DFT results

formula & symmetry & system & observed & theory & result \\
\hline
Si3C2Ge & No. 156 & 8 GPa & - & WC & DOS near EF (about ±0.2 eV) 0.240 states/eV per atom \\
Mo2Se3Te & No. 156 & +1.6% biaxial strain in (0001), no Poisson relaxation & Mo2Se3Te (alloy, P63/mmc): optical gap 1.42 eV (1 layer, photoluminescence peak) & DFT-PBE & calculated energy band gap 0.55 eV \\